DFT results

At the PBE+U level, SrNi<sub>4</sub>O<sub>7</sub> (C2/c) shows a lattice constant a of 13.74 Å, a lattice constant b of 9.297 Å, a lattice constant c of 5.651 Å and a β of the conventional cell of 108.2 °.
According to DFT (PBEsol), NbTi<sub>3</sub>O<sub>8</sub> (Immm) (-1.5% biaxial strain parallel to (001)) has a lattice constant a of 5.840 Å, a lattice constant b of 6.460 Å, a lattice constant c of 6.650 Å, a density of 4.825 g/cm³, a mean distance to the nearest neighbour of 1.947 Å and a shortest distance from Ti to its first shell of neighbours of 1.922 Å.
According to DFT (PBEsol), Pd<sub>2</sub>NiGe<sub>2</sub>Si (P-4m2) (-2.4% biaxial strain parallel to (001)) has a lattice constant a of 3.266 Å, a lattice constant c of 7.958 Å, a density of 8.703 g/cm³, a mean distance to the nearest neighbour of 2.458 Å, a shortest distance from Ge to its first shell of neighbours of 2.532 Å and a longest distance from Ge to its first shell of neighbours of 2.910 Å.
At the DFT (PBEsol) level, NbWC (P3m1) (-0.5% uniaxial strain parallel to [11-20]) shows a lattice constant a of 3.077 Å, a lattice constant c of 4.762 Å, a density of 12.32 g/cm³, a mean distance to the nearest neighbour of 2.130 Å, a shortest distance from Nb to its first shell of neighbours of 2.164 Å and a longest distance from Nb to its first shell of neighbours of 2.169 Å.
According to DFT (PBEsol), In<sub>3</sub>Al<sub>3</sub>P<sub>2</sub>As<sub>4</sub> (Cm) has a lattice constant a of 13.64 Å, a lattice constant b of 4.104 Å, a lattice constant c of 11.62 Å, a density of 4.443 g/cm³, a mean distance to the nearest neighbour of 2.474 Å and a β of the conventional cell of 115.2 °.
At the DFT (r2SCAN) level, a nanosheet of TiPtSe<sub>2</sub>Te<sub>2</sub> shows a lattice constant a of 3.746 Å, a lattice constant b of 6.268 Å, a mean distance to the nearest neighbour of 2.574 Å, a height between the outermost atoms of 3.455 Å, a shortest distance from Ti to its first shell of neighbours of 2.505 Å and a longest distance from Ti to its first shell of neighbours of 3.318 Å.
According to DFT (PBEsol), MnFe<sub>3</sub>Ni<sub>12</sub> (P4/mmm) (+0.8% biaxial strain parallel to (001)) has a lattice constant a of 3.523 Å, a lattice constant c of 13.85 Å, a density of 8.951 g/cm³, a mean distance to the nearest neighbour of 2.460 Å, a shortest distance from Ni to its first shell of neighbours of 2.447 Å and a longest distance from Ni to its first shell of neighbours of 2.496 Å.
At the DFT (PBE) level, InGa<sub>2</sub>AlP<sub>4</sub> (Pm) (-2% uniaxial strain parallel to [001]) shows a lattice constant a of 6.534 Å, a lattice constant b of 3.986 Å, a lattice constant c of 6.733 Å, a density of 3.837 g/cm³, a mean distance to the nearest neighbour of 2.389 Å and a shortest distance from Ga to its first shell of neighbours of 2.336 Å.
According to DFT (PBE), Zr4GaAlC2 (P-6m2) has a lattice constant a of 3.325 Å, a lattice constant c of 14.43 Å, a density of 5.835 g/cm³ and a mean distance to the nearest neighbour of 2.480 Å.
According to DFT (PBE), ferric orthophosphate-II has a lattice constant a of 5.307 Å, a lattice constant b of 7.921 Å, a lattice constant c of 6.452 Å, a density of 3.694 g/cm³, a mean distance to the nearest neighbour of 1.610 Å and a shortest distance from O to its first shell of neighbours of 1.535 Å. Experimentally, it has a = 5.231, b = 7.774, c = 6.333 Å (neutron powder diffraction, on the paper's own axes) and a density of 3.84 g/cm³ (ε, metastable high-pressure polymorph).
At the DFT (PBEsol) level, InGaSb<sub>2</sub> (P3m1) shows a lattice constant a of 4.443 Å, a lattice constant c of 7.339 Å, a density of 5.667 g/cm³, a mean distance to the nearest neighbour of 2.694 Å, a shortest distance from In to its first shell of neighbours of 2.768 Å and a longest distance from In to its first shell of neighbours of 2.813 Å.
At the DFT (r2SCAN) level, CdIn<sub>2</sub>GeO<sub>6</sub> (P-6m2) (at 7.5 GPa) shows a lattice constant a of 3.463 Å, a lattice constant c of 12.01 Å, a density of 6.799 g/cm³, a mean distance to the nearest neighbour of 1.970 Å, a shortest distance from Cd to its first shell of neighbours of 2.000 Å and a longest distance from Cd to its first shell of neighbours of 2.000 Å.